PBE0-D3(BJ) predicts that the gas-phase reaction Rh(hfac)3 + NH3 → Rh(NH2)(hfac)2 + Hhfac (hfac: hexafluoroacetylacetonato) (remark: not checked against measurements) has a reaction enthalpy at 298 K of 145.4 kJ/mol and a reaction entropy at 298 K and 1 bar of 77 J/(mol K).
r²SCAN+rVV10 gives tetrakis(dimethylamido)hafnium adsorbed on a full inhibitor layer of butylphosphonic acid (bound by BuPO3H2 → PC4H10O3* + ½ H2; 5.9 per nm²) on bare molybdenum(110) (1.54 nm² surface unit cell) a shortest distance from the molecule's H to an inhibitor's H of 2.23 Å, a height of the precursor's Hf above the undisturbed layer's top heavy atom of 4.2 Å and a net Bader charge of the adsorbed molecule of 0.01 e.
scalar-relativistic r²SCAN predicts that an isolated P⁰–Mn⁰ atom pair (most stable electronic state found, E = 0 for the dissociated atoms) (remark: not checked against measurements) has an interaction energy (1.1 Å apart) of 37.84 eV, an interaction energy (1.2 Å apart) of 24.02 eV, an interaction energy (1.3 Å apart) of 14.91 eV, an interaction energy (1.4 Å apart) of 8.733 eV, an interaction energy (1.5 Å apart) of 4.590 eV and an interaction energy (1.6 Å apart) of 1.846 eV.
r²SCAN ΔSCF gives an O atom (neighbours In at 2.10 Å (which has 5 O), In at 2.19 Å (5 O), In at 2.20 Å (6 O), In at 2.22 Å (6 O)) in amorphous In-Ga-Zn oxide (In:Ga:Zn = 3:1:2) (defect-free, quenched sample 1) (remark: not checked against measurements; a learned potential made the glass) a core-level O 1s binding-energy shift (relative to its element's mean in the defect-free film) of 0.23 eV.
DD-r²SCAN predicts that a lead atom occupying a zirconium lattice site in baddeleyite (zirconia) (lowest-energy configuration for each charge state) (remark: not checked against measurements) has a relaxation volume (charge -2, Fermi level at the valence band top) of 16.5 Å³, a relaxation volume (charge -2, Fermi level at the conduction band bottom) of 15.9 Å³, a slope of the formation energy with tensile biaxial strain in the (001) plane (charge -2, Fermi level at the valence band top) of -338 meV/% and a slope of the formation energy with tensile strain under uniaxial stress along [100] (charge -2, Fermi level at the valence band top) of -161 meV/%.
rev-vdW-DF2 gives the reaction H2* + F* → HF* + H* on Ru(0001) precovered with 5.9 I per nm² (1.02 nm² surface supercell) (remark: not checked against measurements) a reaction energy (each species adsorbed separately) of 0.25 eV.
B2GP-PLYP-D3(BJ)//ωB97X-D3(BJ) gives the removal of SiH3 from gaseous AsH2(SiH3) to leave AsH2 (remark: not checked against measurements) a bond dissociation energy at 0 K of 2.73 eV.
Experimentally, LaSn3 (Pm-3m) has an electron–phonon coupling constant of 0.8 (by McMillan's formula, experimental value quoted from Toxen et al.). r2SCAN meta-GGA gives L12 lanthanum tristannide (remark: not checked against measurements; the lattice has imaginary phonons at 295 K in one or more functionals) an electron-phonon coupling constant λ of 1.21, a transport electron-phonon coupling constant λ_tr of 1.27 and a logarithmic average phonon energy ω_log of 7.55 meV.
CCSD(T)//ωB97X-D3(BJ) gives the gas-phase dissociation HfH(NMe2) → HfH + NMe2 (remark: not checked against measurements; the spin-orbit correction may lower a closed shell slightly too much) a bond dissociation energy at 0 K of 4.17 eV.
transition-state theory on ωB97M-V//r²SCAN+rVV10 predicts that PCl3 adsorbed on amorphous Al2O3 with 7.2 OH per nm² (1.11 nm² cell) (remark: not checked against measurements; includes a surface proton's move; one patch of a glass that a learned potential made; the slab has a lower form) has a Arrhenius activation energy of molecular desorption (250 °C) of 0.64 eV, a log10 of the rate constant of molecular desorption in s⁻¹ (150 °C) of 9.2, a log10 of the rate constant of molecular desorption in s⁻¹ (250 °C) of 10.7, a log10 of the rate constant of molecular desorption in s⁻¹ (350 °C) of 11.7 and a log10 of the rate constant of molecular desorption in s⁻¹ (450 °C) of 12.4.
r²SCAN ΔSCF on r²SCAN+rVV10 geometries predicts that a C atom (in C9H23HfN3; bonded to 3 H and N; C-N 1.45 Å; one of 2 alike) of the adsorbed product of the step O-Hf(NEtMe)3* + H → O-Hf(NEtMe)2(NMeCHMe)* + H2 (earlier: Hf(NEtMe)4 binds at O-H and loses NEtMe as HNEtMe) on hydroxylated α-cristobalite SiO2(101) (single silanols, 4.9 OH/nm²) (adsorbed at a surface density of 0.61 × 10¹⁴ per cm²) (remark: its lab check passed, but had no case like this; the product may have lower forms) has a core-level C 1s binding energy (from the vacuum level of the adsorbate-free surface, calibrated to one measured line) of 290.59 eV.
r2SCAN meta-GGA gives an extra Cu atom in amorphous In2O3 (charge +2, mean over cells) (remark: a learned potential made the glass) a Bader charge of Cu (at the transition state of migration) of 1.09 e, a net spin moment (at the transition state of migration) of 1 μB, a distance from Cu to its nearest atom (at the transition state of migration) of 1.86 Å and a strain energy of the glass (at the transition state of migration) of 4.08 eV.
transition-state theory on ωB97M-V//r²SCAN+rVV10 gives the reaction O-H* + HfCp2Cl2 → O-Hf(C5H5)2Cl* + HCl (HfCp2Cl2 = dichlorobis(cyclopentadienyl)hafnium) on OH-terminated amorphous Ta2O5 (4.7 OH nm⁻²) (cell footprint 1.27 nm², gas pressure set to 10 Pa) (remark: r2SCAN+rVV10 missed its lab check on sticking probabilities; one patch of a glass that a learned potential made; the slab has a lower form; with estimated vibrations) a log10 of the net rate per site in s⁻¹, ignoring competing reactions (150 °C) of 2.7, a log10 of the net rate per site in s⁻¹, ignoring competing reactions (250 °C) of 3.8, a log10 of the net rate per site in s⁻¹, ignoring competing reactions (350 °C) of 3.3 and a log10 of the net rate per site in s⁻¹, ignoring competing reactions (450 °C) of 2.5.
HSE06 on r²SCAN+rVV10 geometries gives the 180° domain wall on (110) in polar orthorhombic (Pca21) Hf0.5Zr0.5O2 (a twin that exchanges a and b, by the operation (b,a,-c), cations ordered in planes that alternate along c) (remark: not checked against measurements) a computed band gap (of a single domain, on the supercell's k-mesh) of 5.6 eV, a computed band gap (with the walls, on the supercell's k-mesh) of 5.5 eV, a valence band edge relative to a single domain's of 0.16 eV and a conduction band edge relative to a single domain's of 0.00 eV.
r²SCAN+rVV10 gives Ruddlesden-Popper Sr2TiO4 with 2 Ca for Sr in 4 formula units (lowest arrangement found, stress-free, space group Cm, the ideal Ruddlesden-Popper cell's axes a ≤ b) (remark: not checked against measurements; its symmetry isn't settled; includes local shifts around the defects) a mean polar displacement of Ti along a of 0.000 Å, a mean polar displacement of Ti along b of 0.002 Å, a mean polar displacement of Ti along c of 0.010 Å and an ionic polarization from formal charges of 0.4 μC/cm².
r²SCAN + Boltzmann transport with a constant relaxation time predicts that D8m pentatungsten trisilicide (r2SCAN lattice parameters and atomic positions) (remark: this method missed its lab check on Hall coefficients for a constant mean free path; a component's sign depends on the scattering that is assumed) has an ordinary weak-field Hall coefficient at 295 K (negative if electron-like) (field along a) of -2.73 ×10⁻¹⁰ m³/C, an ordinary weak-field Hall coefficient at 295 K (negative if electron-like) (field along c) of 0.993 ×10⁻¹⁰ m³/C and an ordinary weak-field Hall coefficient at 295 K (negative if electron-like) (averaged over directions) of -1.49 ×10⁻¹⁰ m³/C.
ωB97X-D3(BJ) predicts that the reactant adduct in the vapor-phase ligand-exchange step Rh(CH2CHCH2)3 + AlCl3 → Rh(CH2CHCH2)2Cl + Al(CH2CHCH2)Cl2 (singlet state) has an entropy at 298 K and 1 bar relative to the separated reactants of -163.2 J/(mol K) and a total Hirshfeld charge on the first reactant's atoms of 0.40 e.
r2SCAN meta-GGA gives an O atom (bonded to 2 Ga and 1 Zn; 2.71 Å from the defect) at interstitial H (charge -1; as a hydroxyl; nearest metals Ga at 2.4 Å, Zn at 2.5 Å, Zn at 2.5 Å, Zn at 2.6 Å and Zn at 3.0 Å) in amorphous Ga-Zn mixed oxide with a molar Ga-to-Zn ratio of 1:2 (remark: such values missed their lab check; a learned potential made the glass; it may ionize in a larger cell; metals trap two of the electrons, and in HSE06 such forms are almost never as stable as charge +1) a quadrupole coupling C_Q of ¹⁷O of 5.08 MHz and a field-gradient asymmetry η of 0.23.
harmonic transition-state theory on r²SCAN+rVV10//rev-vdW-DF2 predicts that dissociation of adsorbed SiH3Cl into SiH3* and Cl* on Si-terminated Mo5Si3(110) (remark: the same calculation in rev-vdW-DF2 missed its lab check on barriers; a lower path, on which other bonds change too, may exist; it probably has a faster way to split) has a log10 of the forward rate constant in s⁻¹ (200 °C) of 0.5, a log10 of the forward rate constant in s⁻¹ (300 °C) of 2.6, a log10 of the forward rate constant in s⁻¹ (400 °C) of 4.1, a log10 of the backward rate constant in s⁻¹ (300 °C, per site at unit coverages) of -4.3 and a log10 of the reaction probability per collision from the gas (300 °C) of -1.4.
transition-state theory on optB88-vdW//r²SCAN+rVV10 predicts that bis(acetylacetonato)dioxomolybdenum adsorbed on a full inhibitor layer of acetic acid (bound by AcOH + NH2* → C2H3O2* + NH3; 4.3 per nm²), less one molecule per cell, on amorphous Si3N4 with 4.3 NH2 and 4.3 NH per nm² (1.16 nm² cell) (remark: not checked against measurements; crowded by its periodic images; one patch of a glass that a learned potential made; the slab has a lower form; with estimated vibrations) has a Arrhenius activation energy of molecular desorption (250 °C) of 1.22 eV, a log10 of the rate constant of molecular desorption in s⁻¹ (150 °C) of 4.0, a log10 of the rate constant of molecular desorption in s⁻¹ (250 °C) of 6.8 and a log10 of the rate constant of molecular desorption in s⁻¹ (350 °C) of 8.7.
TASK on r²SCAN geometries predicts that InGaZnO4 (R3m) with Mg on 25% of the Zn sites (3.1×10²¹ cm⁻³) (crystal with Ga and Zn in separate layers, periodic array of neutral dopants, at the undoped r2SCAN lattice, no spin-orbit coupling) (remark: not checked against measurements) has a dopant scattering potential for electrons (rms matrix element times cell volume, between states 1.12 Å⁻¹ apart and 2.69 eV from the band edge) of 13 eV Å³.
LAK on r²SCAN geometries gives an O atom (bonded to 2 Ga and 1 Zn; 2.83 Å from the defect) at an O vacancy holding one H (charge +1; as H on metal; the missing O was bonded to 2 In and 1 Ga; nearest metals Ga at 1.7 Å, In at 2.0 Å, In at 2.4 Å, Ga at 3.3 Å and Zn at 3.8 Å) in a-InGaZnO4 (low density, 4.75 g/cc) (remark: such values missed their lab check; a learned potential made the glass; the sign means little, as η is near 1) a quadrupole coupling C_Q of ¹⁷O of -4.52 MHz.
r²SCAN+rVV10 gives an O dangling bond (backed by one Si) near the interface of SiO2 on Si0.75Ge0.25(001) strained to Si (5.3 Å into the amorphous SiO2 from interface 1, total charge 0, reaction: O-H + H′2 → O-H′ + HH′) (remark: one path at one site in one model; the reactants have a lower arrangement; the same calculation in HSE06 missed its lab check) a forward barrier of 2.73 eV.
r²SCAN with semicore states gives an O atom (bonded to 4 In at 2.12 to 2.63 Å) in amorphous In-Zn oxide (In:Zn = 1:3) (defect-free, quenched sample 3) (remark: such values missed their lab check; a learned potential made the glass; the sign means little, as η is near 1) a quadrupole coupling C_Q of ¹⁷O of 3.32 MHz.